Calculated properties

GFN1-xTB (tight binding) run on In5GaN6 [P3m1, #156] finished: volume = 16.6 Å³ per atom
PBE0@PBE run on Al3PAs2 [Imm2, #44], +1% uniaxial strain parallel to [010] finished: computed band gap = 2.74 eV
PBEsol run on ordered Cd0.5Zn0.5S [P3m1, #156], +2% strain along [0001], no Poisson relaxation finished: lowest optical phonon at the zone centre (negative if imaginary) = 53.35 cm⁻¹
PBEsol run on La2NiGaSb4 [P-4m2, #115] finished: formation energy = -0.69 eV per atom
PBE run on In3GaAlSb5 [Cm] (remark: doubtful) finished: shear modulus (Hill average) = 20.72 GPa, Young's modulus (Hill average) = 53.10 GPa, Poisson's ratio (Hill average) = 0.281, Vickers hardness (empirical estimate) = 3.129 GPa, longitudinal speed of sound in a polycrystal = 3.633 km/s, transverse speed of sound in a polycrystal = 2.005 km/s
PBEsol run on kyanite (Al2SiO5) [P-1], -3% uniaxial strain along [001] finished: hole mass (harmonic mean over directions) = 2.547 m_e, energy relative to the unstrained cell = 8.207 meV/atom, uniaxial stress, positive in tension = -9.156 GPa
PW91 run on ordered Ta0.5Nb0.5N [P-6, #174] finished: volume = 11.6 Å³ per atom
r2SCAN run on TaMoS4, two-dimensional crystal finished: density of states within about 0.2 eV of the Fermi level = 0.397 states/eV per atom
PBEsol run on zinc-blende GaN, +0.5% uniaxial strain parallel to [111] (remark: without LO-TO splitting) finished: highest zone-center phonon = 533 cm⁻¹; vs measured: unstrained GaN (F-43m): highest zone-centre phonon = 552 cm⁻¹
PBEsol run on LiLaMo2O8 [I-4], at 8 GPa (remark: doubtful) finished: hole mass (harmonic mean over directions) = 1.862 m_e
r²SCAN+rVV10 run on ordered In0.25Ga0.75Se [P3m1, #156], -1% (0001) biaxial strain finished: computed smallest direct gap = 1.361 eV
EAM (force field) run on Fe3Co [R-3m, #166], +0.5% uniaxial strain parallel to [11-20] finished: volume = 11.6 Å³ per atom
PBE run on Au4PbBi [F-43m, #216], +1.6% (001) biaxial strain finished: density = 14.83 g/cm³, mean distance to the nearest neighbour = 3.008 Å, shortest distance from Au to its first shell of neighbours = 2.857 Å, longest distance from Au to its first shell of neighbours = 2.919 Å, strain normal to the (001) plane = -2.489 %
CHGNet 0.3.0 (machine-learned potential) run on WMoO6 [P4212] (remark: doubtful; without LO-TO splitting) finished: highest zone-center phonon = 1049 cm⁻¹
PET-OMAD-S (machine-learned potential) run on Zn4ZrSb2As2 [P4/mmm, #123], -1.5% (001) biaxial strain finished: energy relative to the unstrained cell = 3.090 meV/atom, mean in-plane stress, positive in tension = -1.527 GPa
PET-OMAD-S (machine-learned potential) run on Ga2AlP2As [P3m1, #156], -3.6% (0001) biaxial strain finished: energy relative to the unstrained cell = 30.25 meV/atom, mean in-plane stress, positive in tension = -6.702 GPa
MACE-MPA-0 (machine-learned potential) run on Cu3Au3Sn2 [P-6m2, #187], +1.6% (10-10) biaxial strain finished: energy relative to the unstrained cell = 0.934 meV/atom, mean in-plane stress, positive in tension = 0.553 GPa
r2SCAN run on Si3As3N [P6_3/m, #176], +1.5% (0001) biaxial strain finished: energy relative to the unstrained cell = 4.046 meV/atom, mean in-plane stress, positive in tension = 2.151 GPa
PBE run on MgHg3O4 [Pm], at 2 GPa finished: volume = 16.4 Å³ per atom
PBE run on Na2TaNbO6 [R3, #146], +1% uniaxial strain parallel to [0001] finished: energy relative to the unstrained cell = 0.555 meV/atom, uniaxial stress, positive in tension = 1.644 GPa
PBEsol run on Na2CdPb [F-43m] finished: density of states within about 0.2 eV of the Fermi level = 0.218 states/eV per atom, mean Fermi velocity = 6.888 10⁵ m/s
HSE06@PBE run on YCl3 [P6_3/m, #176], -0.8% uniaxial strain parallel to [0001] finished: computed smallest direct gap = 5.400 eV
rev-vdW-DF2 run on InB2N3 [Cmcm, #63] (remark: doubtful) finished: hole mass (harmonic mean over directions) = 1.008 m_e
PBE run on HfZrSn4S12, two-dimensional crystal, uniaxial Δa/a0 = +4%, with a the shortest lattice vector finished: lattice constant a = 7.655 Å, lattice constant b = 9.727 Å, mean distance to the nearest neighbour = 2.588 Å, height between the outermost atoms = 2.929 Å, shortest distance from Hf to its first shell of neighbours = 2.577 Å, longest distance from Hf to its first shell of neighbours = 2.591 Å